{"formula": "tetragonal lead titanate", "sg": "P4mm", "case": "substitutional Al on the Pb site, doped with 25% aluminum", "xc": "GGA-PBEsol", "a-axis length [Å]": 3.876, "⟨d⟩ from the doped site to its 8 NNs [Å]": 2.352, "ΔV_atom/V_atom [%]": -0.279}
{"formula": "GaAlO3", "sg": "R3c", "xc": "r2SCAN meta-GGA", "remark": "doubtful: it includes the strain energy of another functional's geometry", "ΔEf [eV per atom]": -2.66}
{"formula": "MgAl", "sg": "R-3m", "case": "(10-10) surface, 3.5 Å thick layer", "xc": "DFT-LDA", "remark": "doubtful", "near-Fermi-level density of states (DOS, window half-width ≈ 0.2 eV) [states/eV per atom]": 0.544}
{"formula": "LaMnSi2", "sg": "Cmcm", "case": "(001) surface, 10.0 Å thick layer", "xc": "GGA-PBEsol", "surface energy per unit area [J m-2]": 1.59}
{"formula": "Be2CdZnTe3Se", "sg": "Cm", "case": "(010) surface, 4.1 Å film", "xc": "GGA-PBEsol", "surface energy per unit area [J m-2]": 0.30}
{"formula": "SnGeO4", "sg": "I41md", "case": "(110) surface, 7.0 Å film", "xc": "GGA-PBE", "calculated direct band gap [eV]": 1.739}
{"formula": "Cr3S4-type FeTi2S4", "case": "(001) surface, 5.3 Å thick layer", "xc": "GGA-PBEsol", "total magnetic moment per atom [μB per atom]": 0.42}
{"formula": "TiNb3Al2C2", "sg": "P3m1", "case": "neutral missing C atom (next to 3 Nb and 3 Ti), 32-atom simulation cell", "xc": "GGA-PBE", "near-Fermi-level density of states (DOS, window half-width ≈ 0.4 eV) [states/eV per atom]": 0.479}
{"formula": "ordered W0.5Mo0.5O3", "sg": "P4mm", "case": "substitutional Ta on the Mo site, site fraction 1/4", "xc": "GGA-PBE", "a-axis length [Å]": 5.367, "unit cell dimension c [Å]": 4.038, "⟨d⟩ from the doped site to its 5 NNs [Å]": 1.942, "ΔV_atom/V_atom [%]": 0.633}
{"formula": "ordered Bi2S2.5Te0.5", "sg": "C2/m", "xc": "PBE+D3", "volume per atom [Å3/atom]": 27.6}
{"formula": "cadmium orthosilicate", "sg": "Pbam", "xc": "PBEsol+D3", "remark": "doubtful: it includes the strain energy of another functional's geometry", "ΔEf [eV per atom]": -1.83}
{"formula": "IrPd2NiGe2", "sg": "P4/nmm", "xc": "GGA-PBE", "remark": "doubtful: it includes the strain energy of another functional's geometry", "ΔEf [eV per atom]": -0.26}
{"formula": "In2SeS", "case": "sheet", "xc": "HSE06 hybrid DFT", "VBM depth below vacuum [eV]": 6.65}
{"formula": "aluminum antimonide", "sg": "F-43m", "case": "(110) surface, 17.6 Å thick layer", "xc": "rSCAN", "remark": "doubtful: it includes the strain energy of another functional's geometry", "surface energy per unit area [J m-2]": 0.65}
{"formula": "Ti3Ta3Al2C4", "sg": "P3m1", "xc": "GGA-PBE", "a-axis length [Å]": 3.098, "unit cell dimension c [Å]": 18.77}
{"formula": "CrNiTe2", "sg": "P-3m1", "case": "(11-20) surface, 6.0 Å thick layer", "xc": "GGA-PBE", "remark": "doubtful", "near-Fermi-level density of states (DOS, window half-width ≈ 0.2 eV) [states/eV per atom]": 0.770, "DOS spin polarization near EF [%]": 10.97, "largest on-site spin moment [Bohr magnetons]": 3.101}
{"formula": "face-centered cubic gold", "xc": "rVV10", "remark": "doubtful", "near-Fermi-level density of states (DOS, window half-width ≈ 0.4 eV) [states/eV per atom]": 0.279}
{"formula": "alpha-cristobalite GeO2", "sg": "P41212", "case": "(001) surface, 12.6 Å film", "xc": "DFT-LDA", "remark": "doubtful: it includes the strain energy of another functional's geometry", "surface energy per unit area [J m-2]": 1.72}
{"formula": "EuOs4Sb12", "sg": "Im-3", "case": "neutral Sb vacancy, 34-atom cell", "xc": "GGA-PBE", "net spin magnetization integrated over the cell [Bohr magnetons]": 13.34, "largest on-site spin moment [Bohr magnetons]": 6.811}
{"formula": "MoGeSi", "sg": "I4mm", "xc": "SevenNet-0 (machine-learned potential)", "K0 [GPa]": 190}
{"formula": "Sc2GaAl3N6", "sg": "C2/m", "xc": "PET-OMat-S (machine-learned potential)", "Hill shear modulus [GPa]": 145.2, "polycrystalline Young's modulus (Hill) [GPa]": 358.6, "maximum zone-centre phonon frequency ω_max of the modelled cell [cm⁻¹]": 684.2, "ΔE_mix vs. R-3m ScAlN2 and R-3m GaAlN2 [meV atom⁻¹]": 4.668}
{"formula": "B4N3P", "sg": "Cm", "xc": "GGA-PBEsol", "near-Fermi-level density of states (DOS, window half-width ≈ 0.2 eV) [states/eV per atom]": 0.183, "Hill shear modulus [GPa]": 61.41, "polycrystalline Young's modulus (Hill) [GPa]": 164.4, "Poisson's ratio (Hill)": 0.339, "vL (polycrystal) [km s⁻¹]": 9.618, "S-wave velocity of the polycrystalline material [km s⁻¹]": 4.750}
{"formula": "MoReS2Se2", "sg": "Cm", "xc": "rev-vdW-DF2", "ΔEf [eV per atom]": -0.57}
{"formula": "orthorhombic SrCuO2", "case": "(001) surface, 6.0 Å thick layer", "xc": "GGA-PBE", "nearest-neighbor distance averaged over all atoms [Å]": 2.046, "separation of the film's two opposite outermost atomic planes [Å]": 3.997, "closest atom–atom distance [Å]": 1.858}
{"formula": "GaAlAs2", "sg": "Cm", "case": "(010) surface, 8.0 Å film", "xc": "HSE06@PBE", "calculated Eg [eV]": 2.17}
{"formula": "hafnium trisulfide", "sg": "P2_1/m", "xc": "PBE0@PBE", "calculated direct band gap [eV]": 2.732, "measured": "HfS3 (monoclinic ZrSe3-type, P21/m): smallest direct gap 2.3 eV (nanostructure, UV-vis-NIR absorption)"}
{"formula": "2H ε-gallium selenide", "case": "two-dimensional crystal, 2-layer slab", "xc": "r2SCAN+D3(BJ)", "calculated Eg [eV]": 1.96, "measured": "GaSe (monolayer, P-6m2): band gap 3.5 eV (monolayer, film, scanning tunnelling spectroscopy)"}
{"formula": "MgCdZnO3", "sg": "P3m1", "case": "(11-20) surface, 4.7 Å thick layer", "xc": "GGA-PBE", "surface energy per unit area [J m-2]": 1.18}
{"formula": "ScInAlAs3", "sg": "P3m1", "case": "substitutional C on the As site (next to 3 In and 3 Sc), doped with 8.33% carbon", "xc": "GGA-PBEsol", "near-Fermi-level density of states (DOS, window half-width ≈ 0.4 eV) [states/eV per atom]": 0.273}
{"formula": "ordered PdSn0.5Ge0.5", "sg": "Pmn2_1", "case": "(100) surface, 7.1 Å thick layer", "xc": "GGA-PBEsol", "remark": "doubtful: it includes the strain energy of another functional's geometry", "surface energy per unit area [J m-2]": 1.27}
{"formula": "K2PtSi2", "sg": "P-3m1", "case": "(11-20) surface, 11.5 Å film", "xc": "HSE06 hybrid DFT", "remark": "doubtful: the cells may differ in a second way, such as a distortion that only some of them made, so their differences needn't come from the stated change", "calculated Eg [eV]": 0.21}
{"formula": "TiWTaC3", "sg": "Pm", "xc": "GGA-PBE", "a-axis length [Å]": 4.400, "lattice parameter b [Å]": 4.393, "unit cell dimension c [Å]": 6.940}